Calculated properties

## (100) TlAuI6 surface (C2/m, #12), thickness t = 7.2 Å
GGA-PBEsol results
specific surface energy: 0.2 J m⁻²

## Ge2Si (Cm, #8), Va_Ge^0 (site 4 of 8), 72-atom supercell, Ge-rich conditions
r2SCAN meta-GGA results
remark: doubtful
ΔEf: 3.0 eV

## Sr3Fe2O4Cl2 (I4/mmm, #139), Va_Sr^0 (8-fold site), relative to the pure elements, supercell of 33 atoms
r2SCAN meta-GGA results
ΔEf: 4.2 eV

## (11-20) KCaBiI6 surface (P312, #149), thickness t = 11.8 Å
HSE12s results
theoretical min. direct gap: 2.702 eV

## SnGeSSe3 (Cm, #8), 2D sheet, layer number N = 1
DFT-LDA results
theoretical energy gap: 0.2 eV

## Cd5ZnS5Te (Cm)
MACE-MPA-0 (machine-learned potential) results
E_form: -0.6 eV atom⁻¹

## (010) In3AsSb2 surface (C2/m, #12), thickness t = 8.9 Å
optB88-vdW results
remark: doubtful: it includes the strain energy of another functional's geometry
specific surface energy: 0.4 J m⁻²

## IrRh6Pd (P4/mmm, #123)
vdW-DF3-opt1 results
DOS within ~0.4 eV of EF: 1.331 states/eV per atom

## Hf6VBi2 (P31m, #157), Cd_Bi, substitution level 1/6
MACE-MPA-0 (machine-learned potential) results
substitution energy: 0.9 eV

## (101) Sm2Ti2O5S2 surface (I4/mmm, #139), thickness t = 3.7 Å
r2SCAN meta-GGA results
highest spin magnetic moment among all atomic sites: 5.034 μB

## Tl2O2ClBr (Pmm2)
rVV10 results
theoretical largest gap near EF: 0.389 eV
theoretical energy gap between occupied and unoccupied states: 0.389 eV

## ScHfIrCu (F-43m), (110) surface, 11.4 Å film
HSE06 hybrid DFT results
remark: doubtful: it includes the strain energy of another functional's geometry
specific surface energy: 1.6 J m⁻²

## RhCo2Pt, (100) slab, approximately 7 Å thick, with Ni on the outermost Co sites
HISS results
DOS within ~0.2 eV of EF: 0.268 states/eV per atom
spin polarization around the Fermi energy: 11.70 %
highest spin magnetic moment among all atomic sites: 2.408 μB

## (110) ordered PdGe0.5Si0.5 surface (P4mm, #99), thickness t = 19.3 Å
r2SCAN meta-GGA results
DOS within ~0.2 eV of EF: 0.232 states/eV per atom

## ordered PtS1.5Se0.5 (P3m1, #156), Va_Pt^0 (site 2 of 4), supercell of 36 atoms
rVV10 results
DOS within ~0.4 eV of EF: 0.351 states/eV per atom

## PbCdSn2TeSe3 (Pmmm, #47)
GGA-PBEsol results
E_form: -0.4 eV atom⁻¹

## (101) Y3ScAg2 surface (P4/mmm, #123), thickness t = 10.2 Å
PET-OMat-S (machine-learned potential) results
specific surface energy: 1.0 J m⁻²

## Li4NpO5 (I4/m, #87), H_i^0, supercell of 30 atoms
HSE06 hybrid DFT results
theoretical energy gap between occupied and unoccupied states: 2.192 eV
M_tot per cell: 4 μB
highest spin magnetic moment among all atomic sites: 2.140 μB

## NbW3S5Te3 (P3m1, #156), Va_Te^0 (site 3 of 3), supercell of 36 atoms
HSE03 results
DOS within ~0.4 eV of EF: 0.144 states/eV per atom

## Mn2CoAl2B2 (Cmmm, #65)
PBEsol+DMFT results
highest long-lived on-site d-electron moment in the paramagnetic (PM) phase: 0.409 μB
largest instantaneous d-shell magnetic moment: 1.865 μB

## ordered Ag3In0.25Al0.75 (P4/mmm, #123), Al_i^0, supercell of 32 atoms
r2SCAN meta-GGA results
greatest distance moved by any host atom: 0.923 Å

## BaPt2Cu2Au (Cccm, #66)
PET-OMAD-S (machine-learned potential) results
E_form: -0.3 eV atom⁻¹

## MgZn2O3 (Amm2, #38), Fe_Zn (site 3 of 4), substitution level 1/8
DSH results
remark: doubtful
theoretical largest gap near EF: 2.222 eV
theoretical energy gap between occupied and unoccupied states: 2.222 eV
experiment: MgZn2O3 (alloy, P63mc): band gap = 3.99 eV (film, optical transmission)

## (110) RuPdGa2 surface (P4/mmm, #123), thickness t = 6.5 Å
GGA-PBEsol results
DOS within ~0.2 eV of EF: 0.543 states/eV per atom